According to DFT (PBEsol), AuIn4 [Ccce] has a mean atomic volume of 24.2 Å³/atom.
At the DFT (PBEsol) level, Zr3Ge3N8 [R3] ((0001) biaxial strain, ε = -1%) shows a mean atomic volume of 12.3 Å³/atom.
According to DFT-LDA, wurtzite AlSb (under biaxial strain of +2.25% in the (0001) plane, other dimensions fixed) has a lowest optical phonon frequency at Γ (imaginary shown as negative) of 47.25 1/cm.
According to DFT (PBE), WS2 [P6_3/mmc] (under uniaxial strain of +0.75% in the [1-100] direction) (remark: doubtful) has an electron effective mass m* of 0.53 m0.
At the MACE-MPA-0+D3(BJ) (machine-learned potential) level, ScAlO3 [R32] ((11-20) biaxial strain, ε = +1.5%) shows a strain-induced change in total energy of 4.817 meV/atom and a mean biaxial stress (tension positive) of 4.981 GPa.
According to PET-OMat-S (machine-learned potential), NiCO3 [R-3c] (+1% uniaxial strain along [11-20]) has a mean atomic volume of 9.4 Å³/atom. In the lab, unstrained NiCO3 (R-3c) shows a volume of 8.98 Å³/atom (diffraction).
According to DFT (PBEsol), L12 Ni3Ge [Pm-3m] has a ⟨vF⟩ of 1.632 10⁵ m/s.
At the DFT (PBEsol) level, Cd2ZnTe3 [Imm2] (-1% biaxial strain in the (010) plane) shows a mean atomic volume of 31.6 Å³/atom.
At the PBE+D4 level, MgZn4S5 [R3m] (-1.5% biaxial strain in the (0001) plane) shows a calculated bandgap energy of 2.13 eV.
At the DFT (PBEsol) level, Cs2CuScCl6 [P-3m1] ((11-20) biaxial strain, ε = -1.5%) shows an a-axis length of 7.157 Å, a cell length c of 5.857 Å, a ρ of 3.704 g cm⁻³, a mean nearest-neighbour distance of 2.694 Å, a shortest Sc–neighbor distance in the first coordination shell of 2.469 Å and a longest Sc bond length in the first coordination shell of 2.476 Å.
According to BLYP, a nanosheet of C has a lowest optical phonon frequency at Γ (imaginary shown as negative) of 874.0 1/cm.
According to HSE06 hybrid DFT, HfZrSe4 [C2/m] (remark: doubtful: the step to a band edge, which was taken from another method's bands, may not hold here) has a calculated bandgap energy of 0.77 eV.
According to HSE06 hybrid DFT, LiLaRu2O6 [P4/mmm] (remark: doubtful) has a net spin moment of 0.40 μB/atom.
According to MACE-MPA-0 (machine-learned potential), YInV2O8 [I-4] has a mean atomic volume of 11.9 Å³/atom.
According to DFT (PBEsol), LiBiPCl [Pmn2_1] has a ρ of 5.122 g cm⁻³, a mean nearest-neighbour distance of 2.550 Å, an a-axis length of 4.037 Å, a length of lattice vector b of 10.72 Å, a cell length c of 4.229 Å and an average Li-site bond length (4 nearest neighbors) of 2.489 Å.
At the PBE+D3(BJ) level, K2NaCl3 [I4/mmm] ((001) biaxial strain, ε = -2%) shows a mean atomic volume of 27.0 Å³/atom.